Task: estimate the PBEsol result for Mg6N2PSb (space group P4/mmm) (uniaxial strain ∥ [110]: -3.6%, transverse dimensions constant).
Answer: elastic strain energy 13.00 meV atom⁻¹ and uniaxial stress σ (positive in tension) -7.803 GPa

Task: estimate the PBE result for NdCr4C4 (space group P42/nmc).
Answer: E_form 0.20 eV per atom

Q: What does GLLB-SC give for MgZnO2 (space group Cm)?
A: The electron band mass is 0.36 m0.

Task: estimate the LDA result for Pb3HfTi2O9 (space group Pm).
Answer: calculated electronic band gap 2.00 eV

Q: What does SCAN give for InVC2 (space group P63mc) (remark: doubtful: it includes the strain energy of another functional's geometry)?
A: The E_form is 0.56 eV per atom.

Q: What does WC give for ordered Mg0.2Cd0.4Zn0.4S (space group R3m)?
A: The E_form is -0.86 eV per atom.

Task: estimate the rev-vdW-DF2 result for CdSiAsCl (space group P3m1) (under 6 GPa).
Answer: relative change in volume ΔV/V0 -11.66 %

Measurements on SnO2 (P42/mnm) find a band gap of 3.7 eV (n-type).
Q: What does r²SCAN give for stannic oxide (SnO2) (space group P6222)?
A: The calculated minimum vertical band gap is 2.435 eV.

Q: What does PBEsol give for WTiO4 (space group Pnc2) (uniaxial strain ∥ [100]: -2.4%)?
A: The volume per atom is 10.6 Å³ per atom.

Q: What does PET-MAD-S 1.6 (machine-learned potential) give for Cd6S3SeTe2 (space group P3m1)?
A: The bulk elastic modulus is 49 GPa.

Task: estimate the HSE06 result for a 2D form of molybdenum(IV) sulfide (MoS2) (+3% uniaxial strain along the shortest lattice vector).
Answer: calculated minimum vertical band gap 2.006 eV

Measurements on Rb2TiCl6 (Fm-3m) find a formation enthalpy of -1767 kJ/mol.
Q: What does r²SCAN give for vacancy-ordered double perovskite rubidium hexachlorotitanate(IV) (remark: doubtful: it includes the strain energy of another functional's geometry)?
A: The E_form is -2.12 eV per atom.

Q: What does MACE-MPA-0 (machine-learned potential) give for tantalum(IV) oxide (TaO2) (space group Pbca)?
A: The E_form is -2.72 eV per atom.

Task: estimate the GW (G₀W₀@PBE) result for CdAl2HfO6 (space group P-3m1) (+3% biaxial strain in the (0001) plane).
Answer: calculated electronic band gap 3.31 eV

Task: estimate the SevenNet-l3i5 (machine-learned potential) result for Fe2PtPd (space group Pmmm) (remark: doubtful: it relaxed to a cell whose proportions differ from the given one's by over 8%).
Answer: volume per atom 14.2 Å³ per atom

Task: estimate the LDA result for BiSbSTe2 (space group R3m).
Answer: lowest ω_opt(Γ) (< 0 if imaginary) 49.42 cm⁻¹

Q: What does PBE+D3(BJ) give for BiSb3Te6 (space group Cm) (+2% biaxial (001) strain at constant perpendicular cell length)?
A: The elastic strain energy is 5.961 meV atom⁻¹ and the average in-plane normal stress (+ tensile, − compressive) is 1.430 GPa.

As measured, unstrained LiNbO3 (R3c) has a volume of 10.55 Å³/atom (diffraction).
Task: estimate the PBE result for ferroelectric LiNbO3 (space group R3c) (-1.5% biaxial strain in the (0001) plane).
Answer: volume per atom 10.6 Å³ per atom

Q: What does LDA give for ScGaZnO4 (space group R3m)?
A: The lowest ω_opt(Γ) (< 0 if imaginary) is 101.6 cm⁻¹.

Task: estimate the PBE result for CaPbHf2O6 (space group P4/mmm).
Answer: single-crystal elastic constant C33 326.0 GPa, single-crystal elastic constant C44 57.20 GPa, Poisson's ratio (Voigt–Reuss–Hill average) 0.283, longitudinal sound speed in the polycrystalline material 5.737 km s⁻¹, polycrystalline transverse sound velocity 3.154 km s⁻¹ and Debye temperature (elastic) 432.4 K

Task: estimate the PBEsol result for TiTaCN (space group P4/mmm).
Answer: lowest ω_opt(Γ) (< 0 if imaginary) 214.8 cm⁻¹

Measurements on MgGeO3 (Pbca) find an optical gap of 5.68 eV (polycrystal, 295 K, diffuse reflectance).
Task: estimate the PBE+D3(BJ) result for clinopyroxene MgGeO3 (space group C2/c).
Answer: calculated minimum vertical band gap 2.822 eV

Q: What does AM05 give for NaGa4 (space group I4/mmm) (+1% uniaxial strain along [001])?
A: The mean density of states in a window of roughly ±0.2 eV centred on EF is 0.200 states/eV per atom, the elastic strain energy is 0.852 meV atom⁻¹ and the uniaxial stress σ (positive in tension) is 1.085 GPa.

Q: What does PBEsol give for ordered Zn0.5Hg0.5S0.5Se0.5 (space group R3m) (uniaxial strain ∥ [11-20]: +2%)?
A: The volume per atom is 24.0 Å³ per atom.

Q: What does AM05 give for VCoSi (space group F-43m) (uniaxial strain ∥ [001]: +2%)?
A: The elastic strain energy is 4.225 meV atom⁻¹ and the uniaxial stress σ (positive in tension) is 5.181 GPa.

Q: What does PBEsol give for FeCo2PtAl8 (space group P4/mmm) (at 4 GPa)?
A: The mean density of states in a window of roughly ±0.4 eV centred on EF is 0.574 states/eV per atom.

Task: estimate the MACE-MPA-0 (machine-learned potential) result for ordered Hg0.5Zn0.5S0.625Se0.375 (space group Cm).
Answer: volume per atom 24.8 Å³ per atom

Q: What does PBEsol give for ordered GaP0.5Sb0.5 (space group Ima2)?
A: The volume per atom is 24.1 Å³ per atom.

Q: What does LDA give for ordered In1.5Ga0.5S3 (space group R3) (remark: doubtful: the gap is so narrow that the bands may be crossed or inverted)?
A: The calculated minimum vertical band gap is 0.302 eV.

Task: estimate the PBEsol result for Sn5SiGe6 (space group P3m1) (+1% biaxial strain in the (11-20) plane).
Answer: lattice parameter along the a axis 4.247 Å, c lattice constant 21.38 Å, theoretical density 5.307 g/cm³, avg. NN distance rNN 2.563 Å, smallest first-neighbour distance of silicon 2.536 Å and maximum first-shell bond length around silicon 2.606 Å

Experimentally, BaTiO3 (P4mm) has a volume of 12.86 Å³/atom (diffraction).
Task: estimate the SevenNet-l3i5 (machine-learned potential) result for tetragonal perovskite barium titanium oxide.
Answer: volume per atom 13.5 Å³ per atom

Q: What does LDA give for HfSiN2O (space group Cm)?
A: The directionally averaged hole effective mass (harmonic mean) is 1.380 m0.